Simulation summary

According to DFT-PBE, molybdenum(VI) nitride trichloride (I4/m, no. 87) has an average volume per atom of 34 Å^3/atom. In experiments on MoNCl3 (P-1), the volume is 24.49 Å³/atom (diffraction).
At the DFT-r2SCAN level, ThGeO4 (P4/nbm) shows a net magnetic moment μ of 0.0 Bohr magnetons per atom.
At the DFT-r2SCAN level, Fe3Rh (R-3m) shows an average volume per atom of 13 Å^3/atom.
At the DFT-r2SCAN level, Ag5Pb2O6 (C2/m) shows an enthalpy of formation of -0.5 eV atom⁻¹.
According to DFT-PBEsol, pyrochlore bismuth ruthenium oxide has an enthalpy of formation of -1.2 eV atom⁻¹.
According to r2SCAN+rVV10, K$_{5}$Te$_{3}$ (I4/m, no. 87) has a bulk modulus B$_{0}$ of 18 GPa.
According to r2SCAN+rVV10, Gd4CN2Cl2 (P-3m1) has a net magnetic moment μ of 3.1 Bohr magnetons per atom.
At the DFT-r2SCAN level, Ir1 Os1 Si2 U1 (P4/nmm) shows an enthalpy of formation of -0.8 eV atom⁻¹.
According to r2SCAN+rVV10, AgCs$_{2}$F$_{6}$ (I4/mmm, no. 139) has a ΔE for F$_{2}$ release of 2.07 eV per molecule and a relative mass loss Δm/m$_{0}$ for the first F$_{2}$ release step of 7.8 %.
At the DFT-r2SCAN level, thallium fluorosilicate (Fm-3m, no. 225) shows a mass density of 6.08 g/cm³, an E$_{hull}$ (compound itself excluded from the hull) of -53 meV/atom and an atomisation energy per atom of 4.44 eV atom⁻¹. Experimentally, Tl2SiF6 (Fm-3m) has a density of 5.72 g/cm³.
At the DFT-r2SCAN level, Gd$_{2}$NiSi$_{2}$ (C2/m, no. 12) (remark: the magnetic order is undecided) shows a net magnetic moment μ of 3.0 Bohr magnetons per atom.
At the DFT-PBE level, TbBe2H2 (P-3m1) shows an average volume per atom of 10 Å^3/atom.